DFT results

Ba4Cu2O3S3 (P1) | r²SCAN | calculated maximum gap around the Fermi energy: 0.245 eV | calculated E_gap (HOMO-LUMO): 0.245 eV
γ-Li3BN2, nitrogen-site silicon, 1 in 8 | PBE0 (remark: doubtful) | calculated maximum gap around the Fermi energy: 1.445 eV | net μ_spin per cell: 0.000 μB | maximum atom-resolved spin moment: 0.001 μB
MgZn3O4 (P3m1), oxygen-site fluorine (site 1 of 4), 1 in 16 | PBE | calculated maximum gap around the Fermi energy: 0.897 eV | calculated E_gap (HOMO-LUMO): 0.000 eV; vs experimental value: Mg0.25Zn0.75O (alloy, wurtzite, P63mc): band gap 3.8 eV (film, 300 K, optical absorption)
In4AlP4As (Cm), neutral arsenic self-interstitial, 30-atom cell | HSE06 | calculated maximum gap around the Fermi energy: 0.572 eV | calculated E_gap (HOMO-LUMO): 0.000 eV
YBi2O4Br (P4/mmm) | HSE06 | calculated maximum gap around the Fermi energy: 2.222 eV | calculated E_gap (HOMO-LUMO): 2.222 eV
t-ZrO2, neutral zirconium self-interstitial, 24-atom cell | PBEsol | calculated maximum gap around the Fermi energy: 1.885 eV | calculated E_gap (HOMO-LUMO): 1.326 eV; vs experimental value: undoped ZrO2 (tetragonal, P42/nmc): band gap 5.8 eV
ferroelectric LiTaO3, tantalum-site tungsten, 1 in 8 | PBEsol | calculated maximum gap around the Fermi energy: 2.844 eV | calculated E_gap (HOMO-LUMO): 0.000 eV; vs experimental value: undoped LiTaO3 (R3c): band gap 4.7 eV
Hf3Ge3N8 (R3) | HSE06@PBE | calculated maximum gap around the Fermi energy: 2.449 eV | calculated E_gap (HOMO-LUMO): 2.449 eV
ZnCdGaAl3O8 (R3m), neutral aluminum vacancy, 28-atom cell | PBEsol | calculated maximum gap around the Fermi energy: 2.400 eV | calculated E_gap (HOMO-LUMO): 0.000 eV
SiGe5N8 (Cc), nitrogen-site sulfur (site 6 of 8), 1 in 16 | r²SCAN (remark: doubtful: the cell isn't fully relaxed) | calculated maximum gap around the Fermi energy: 2.850 eV | calculated E_gap (HOMO-LUMO): 0.000 eV
ZrSnSSe3 (Cm), zirconium-site hafnium (site 2 of 2), 1 in 6 | HSE06@PBE | calculated maximum gap around the Fermi energy: 1.173 eV | calculated E_gap (HOMO-LUMO): 1.173 eV
InGaAsSb (R3m), neutral Sb vacancy, 28-atom cell | revPBE (remark: doubtful: the moment doesn't fit the electron count, so bands are partly filled on this k-mesh) | calculated maximum gap around the Fermi energy: 0.508 eV | calculated E_gap (HOMO-LUMO): 0.000 eV
BiSbSeTe2, neutral tellurium vacancy (next to 1 Bi and 2 Sb) in a sheet, 20-atom cell | PBE0@PBE | calculated maximum gap around the Fermi energy: 1.168 eV | calculated E_gap (HOMO-LUMO): 1.168 eV
Ge3Si3N8 (C2) | PBE0 | calculated maximum gap around the Fermi energy: 5.239 eV | calculated E_gap (HOMO-LUMO): 5.239 eV
BaSr2Ti3O9 (Cmmm) | PBE+rVV10L | calculated maximum gap around the Fermi energy: 1.755 eV | calculated E_gap (HOMO-LUMO): 1.755 eV
TiSn2S3Se3 (P3m1) | HSE06 | calculated maximum gap around the Fermi energy: 0.902 eV | calculated E_gap (HOMO-LUMO): 0.902 eV